First-principles data

Formula, Symmetry, System, measured, Method, Remark, Result
TiGeSi2N4O2, P1, +1% uniaxial strain along [010], -, GGA-PBEsol, -, E(ε) − E(0) 0.507 meV per atom; tension-positive uniaxial stress 1.403 GPa
hexagonal La2HfN2S2, "P-6m2, #187", -, -, GGA-PBE, -, calculated energy band gap 0.21 eV
B2 TiRu, "Pm-3m, #221", uniaxial strain ε = +3% along [001], unstrained TiRu (Pm-3m): volume = 14.42 Å³/atom (diffraction), LDA, -, atomic volume 14.1 Å³ per atom
orthorhombic Ga2AlAs3, "Imm2, #44", "biaxial ε_∥ = +1%, (001) plane", -, LDA, -, calculated energy band gap 0.79 eV
hexagonal nickel antimonide, -, uniaxial strain ε = -1% along [0001], -, MACE-MPA-0 (machine-learned potential), without LO-TO splitting, maximum zone-center phonon frequency (no LO-TO splitting) 256 cm^-1
MoSSe, -, sheet, -, GGA-PBE, doubtful, electron affinity χ 3.57 eV
Ga8P5Bi2Sb, R3m, -, -, PET-OMAD-S (machine-learned potential), -, stiffness matrix element C44 26.04 GPa; Poisson's ratio (Hill) 0.301; aggregate compressional wave velocity V_P 4.216 km/s; transverse acoustic velocity v_T in polycrystalline form 2.248 km/s; Debye temperature derived from elastic moduli 260.7 K
HgGeTe2, -, freestanding sheet, -, HSE, doubtful, electron affinity χ 4.97 eV
monoclinic VCrSe2, "C2/m, #12", "biaxial ε_∥ = +1%, (001) plane", -, GGA-PBE, -, electronic density of states near the Fermi level (within about 0.4 eV) 0.625 states/eV per atom; maximum atom-resolved spin moment 3.415 μ_B; E(ε) − E(0) 0.959 meV per atom; avg. in-plane stress (+ = tension) 0.934 GPa
Al6As5Sb, P3m1, -0.5% biaxial strain in the (0001) plane, -, GGA-PBE, -, atomic volume 24.4 Å³ per atom
InGaSb2, P3m1, -, -, LDA, -, atomic volume 31.0 Å³ per atom
ferroelectric lithium niobate, -, -, smallest direct gap = 4.12 eV (optical absorption), GGA-PBEsol, -, calculated direct band gap 3.499 eV
trigonal W2Mo2S7Se, "P3m1, #156", -, -, PBE+D3(BJ), -, ΔH_f -0.95 eV/atom
orthorhombic BC2N, "Pmm2, #25", -, -, PET-OMat-S (machine-learned potential), -, ΔH_f -0.21 eV/atom
trigonal VSnSe4, "P-3m1, #164", uniaxial strain ε = +1.5% along [11-20], -, PBE+D3(BJ), -, electronic density of states near the Fermi level (within about 0.2 eV) 0.442 states/eV per atom; degree of spin polarisation around E_F 69.61 %; maximum atom-resolved spin moment 1.270 μ_B; E(ε) − E(0) 1.033 meV per atom; tension-positive uniaxial stress 0.965 GPa
rhombohedral MgZnHf2O6, "R3, #146", -, -, GGA-PBE, -, average electron effective mass 0.43 m₀